Calculations on Te on the Sb site in ordered GaAs₀.₆Sb₀.₄ [Cm] (1 in 6) with HSE06 yield a computed largest Eg near the Fermi energy of 0.567 eV and a computed electronic gap between occupied and empty levels of 0.000 eV. Experimentally, GaAs0.6Sb0.4 (alloy, F-43m) has a band gap of 0.95 eV (298 K, E0 transition; flash-evaporated films and bulk samples, optical measurement). With PET-OMat-S (machine-learned potential), we obtain for VNi6Si [P4/mmm] a bulk elastic modulus of 212 GPa. Calculations on neutral interstitial Ge in Sn₂Si₆C₇Ge [R3m] (48-atom cell) with r²SCAN+SOC yield a DOS near EF (about ±0.4 eV) of 0.077 states/eV per atom. With PBEsol, we obtain for Fe₅Co₂Ni₅ [C2/m] a V/N of 10.7 Å³ per atom. With HSE06+D3, we obtain for an ultrathin sheet of Y₂GeCl₂ [P3̄m1] (2 layers) a cleavage energy of 0.18 J/m2. With r²SCAN+D3(BJ)-ATM, we obtain for a neutral P vacancy in a sheet of CaPS3 (40-atom cell) (remark: doubtful) an E_vac − E_VBM of 4.65 eV. With LDA, we obtain for NaAg₂AsO₄ [I4̄2m] a computed lowest direct bandgap of 0.542 eV. With SOGGA, we obtain for Sn on the Ga site (site 1 of 2) in In₂Ga₃AlAs₆ [P2] (1 in 6) (remark: doubtful) a ΔE_sub of 0.99 eV. With HSE06, we obtain for P on the Se site in MnFe₃Se₄ [P4̄2m] (1 in 16) a DOS near EF (about ±0.4 eV) of 0.005 states/eV per atom, a cell spin magnetic moment of 3 μB and a highest spin moment of any atom of 3.779 μB. Calculations on the (100) surface of NbCrTe₅ [P2₁/m] (8.8 Å film) with PBEsol yield a magnetic moment per atom of 0.28 μB/atom. With HSE06, we obtain for the (001) surface of MgRh₄Ge₆ [I4̄2m] (4.5 Å film) (remark: doubtful) a work function of 4.99 eV. With r2SCAN, we obtain for Ir on the Co site (next to 9 Co and 3 Cu) in Co₃Ni₃Cu₄ [P3m1] (11.1% Ir) a unit-cell parameter a of 2.498 angstrom, a length of lattice vector c of 20.54 angstrom, a mean dopant-site bond length (CN = 12) of 2.525 angstrom and a relative variation of the volume per atom of 1.678 %. Calculations on L12 VPd₃ with PBEsol yield a DOS near EF (about ±0.4 eV) of 1.000 states/eV per atom, a spin polarisation near the Fermi level of 76.40 % and a highest spin moment of any atom of 1.314 μB. Calculations on the (101) surface of Ta₂Ru₃Al [P4/mmm] (11.8 Å film) with PBEsol yield a surface energy per unit area of 3.17 J/m2. Calculations on Ge on the Ga site in Ba₂GaSn₆ [Fm3̄m] (1 in 4) with SCAN+rVV10 (remark: doubtful: it includes the strain energy of another functional's geometry) yield a ΔE_sub of 0.27 eV. Calculations on the (100) surface of SrNiAs₂ [Cmcm] (8.7 Å film) with HSE06 yield a work function of 3.54 eV. Calculations on YSc6Se8 [I4/mmm] with MS1 yield a DOS near EF (about ±0.4 eV) of 0.508 states/eV per atom. Calculations on TiMoSn [I4/mmm] with LDA yield a computed energy gap of 0.00 eV. With PBEsol, we obtain for a neutral Ti monovacancy in TiVN [P3m1] (27-atom cell) a DOS near EF (about ±0.4 eV) of 0.674 states/eV per atom. With r2SCAN, we obtain for neutral interstitial Au in Fr₄AuCl₃ [Cmmm] (32-atom cell, from the pure elements) a formation energy of 1.36 eV. With BEEF-vdW, we obtain for Ga on the Hg site in Cu₂HgSiSTe₃ [Cm] (1 in 4) a ΔE_sub of -0.21 eV. With AM05, we obtain for the (101̄0) surface of Y₃Pd₂Zn [P3̄m1] (8.5 Å film) (remark: doubtful: it includes the strain energy of another functional's geometry) a surface energy per unit area of 1.36 J/m2. With r²SCAN+D3(BJ), we obtain for HfSe₃ [P2₁/m] a unit-cell parameter a of 5.398 angstrom, a b-axis lattice constant of 3.724 angstrom and a length of lattice vector c of 9.457 angstrom. When it is measured, a = 5.379 Å (295 K, powder X-ray diffraction, on the paper's own axes). Calculations on TiFe₂Zn₂₀ [Fd3̄m] with HSE06 yield a computed energy gap of 0.00 eV.